| Crystal | Symmetry | Case | experiment | Theory | Remark | Result |
|---|---|---|---|---|---|---|
| Mg₇In intermetallic | No. 225 | Pb(In), 1 in every 8 substituted | - | r2SCAN | - | lattice parameter a 8.980 Å; mean dopant–neighbour distance over the 12 closest atoms 3.205 Å; ΔV_atom/V_atom 0.316 % |
| barium calcium zinc selenide BaCa₂ZnSe₄ | No. 63 | - | - | CAM-B3LYP | - | computed maximum bandgap in the neighbourhood of the Fermi energy 5.455 eV; computed electronic gap between occupied and empty levels 5.455 eV |
| Ta4GeSi | P4/mcc | (101) surface, 3.9 Å film | - | PET-OMat-S (machine-learned potential) | - | surface energy γ 2.14 J m-2 |
| wolframite-type InVO4 | P2/c | Y substituting for In, 1 in 4 | - | PBEsol | - | ΔE_sub -5.46 eV |
| NbSnS2Se2 | P-1 | - | - | vdW-DF2 | - | DOS within ~0.4 eV of EF 0.393 states/eV per atom |
| erbium metal (Er) | No. 194 | - | volume 30.64 Å³/atom (diffraction) | r2SCAN | doubtful | cell volume per atom 32.6 Å^3/atom |
| tin sesquiselenide (Sn₂Se₃) | No. 164 | - | - | LDA | - | DOS within ~0.2 eV of EF 0.392 states/eV per atom |
| zinc hafnium oxide Zn₂HfO₄ | No. 55 | - | - | LDA | - | harmonic average of the effective mass of holes over crystal directions 1.337 mₑ |
| thallous fluoride (TlF) | - | film, in (010) orientation,, approximately 9 Å thick, with Cs on the outermost Tl sites | - | HSEsol | - | computed minimum vertical band gap 4.471 eV |
| thallium gallium fluoride TlGaF₆ | No. 148 | V(Ga)[0], calculated in a cell of 32 atoms | - | LDA | - | net spin magnetic moment per cell 3 Bohr magnetons; maximum atom-resolved spin moment 0.506 Bohr magnetons |
| Y₆GaSn₂ intermetallic | No. 189 | (101̄0) slab, 21.3 Å thick film | - | PBEsol | - | surface energy γ 1.15 J m-2 |
| LaY₄Al₅ intermetallic | No. 123 | - | - | r2SCAN+SOC | doubtful: it includes the strain energy of another functional's geometry | formation enthalpy -0.45 eV/atom |
| Y₃IrAl₃SnGe | No. 143 | Cᵢ[0], calculated in a cell of 27 atoms | - | rev-vdW-DF2 | - | DOS within ~0.4 eV of EF 0.348 states/eV per atom |
| In₃Al₂P₄As(010) slab | No. 44 | 8.1 Å thick film | - | PBEsol | - | conduction band minimum below the vacuum level 4.19 eV |
| BaScSi | P4/nmm | Sb substituting for Si, 1 in 8 | - | PBEsol | - | ΔE_sub -0.80 eV |
| TiBi₄ intermetallic | No. 15 | (001) slab, 9.0 Å thick film | - | HSE06 | - | workfunction 4.15 eV |